Within GGA-PBE, ordered Ge0.5Si1.5Te3 (space group R-3m) is found to have a density of 2.79 g/cm³, an energy above competing phases of 20 meV/atom and a cohesive energy of 3.23 eV/atom.
BaMg2P2 (space group I4/mmm) was studied in LAK, where its magnetic moment equals 0.00 μB/atom.
MgPt3 (space group Pm-3m) was studied in GGA-PBE, where its volume equals 15.5 Å³/atom. Measurements on MgPt3 (P4/mmm) find a volume of 14.00 Å³/atom (diffraction).
Within HSE06 hybrid DFT, Tl2MnF6 (space group P4/nmm) is found to have a formation energy of -2.22 eV/atom.
Within r2SCAN+U, Ar2LaMoF6 (space group Fm-3m) is found to have a magnetic moment of 0.00 μB/atom.
LaAg2BS4 (space group I-42m) was studied in HSE06 hybrid DFT, where its theoretical band gap equals 1.02 eV.
Within r2SCAN meta-GGA, Na2GeIrO6 (space group P21/c) is found to have a largest atomic moment of 1.02 μB, a magnetisation of 0.00 T and a lead of parallel spins over the best other order of -89 meV per magnetic atom.
Within r2SCAN meta-GGA, dhcp iron(I) hydride (space group P63/mmc) is found to have a density of 6.92 g/cm³, an energy above competing phases of 71 meV/atom, a cohesive energy of 3.43 eV/atom and a states at Fermi level of 0.48 per eV per atom.
NaScS2 (space group R-3m) was studied in r2SCAN+rVV10, where its density equals 2.78 g/cm³, its energy above competing phases equals -176 meV/atom and its cohesive energy equals 4.91 eV/atom.
Within r2SCAN+U+rVV10, MnNbBr4 (space group P63mc) is found to have a largest atomic moment of 4.32 μB, a magnetisation of 0.00 T and a lead of parallel spins over the best other order of -63.1 meV per magnetic atom.
Within r2SCAN+U, Ni3Fe9O16 (space group P2) is found to have a largest atomic moment of 4.02 μB, a magnetisation of 0.00 T and a lead of parallel spins over the best other order of -164 meV per magnetic atom.
Within r2SCAN meta-GGA, Hf5NiOs4 (space group Cmcm) is found to have a volume of 17.0 Å³/atom.
cubic fluoroperovskite sodium trifluoroberyllate was studied in PBE0, where its theoretical least direct gap equals 11.54 eV and its density equals 3.39 g/cm³.
CrWO3(OH)3 (space group R3) was studied in r2SCAN meta-GGA, where its magnetic moment equals 0.00 μB/atom.
Within r2SCAN meta-GGA, Cs3PbF5 (space group P63mc) is found to have a formation energy of -2.73 eV/atom.
CaAuSn (space group Imm2) was studied in r2SCAN meta-GGA, where its shear modulus equals 33.9 GPa and its Young's modulus equals 86 GPa.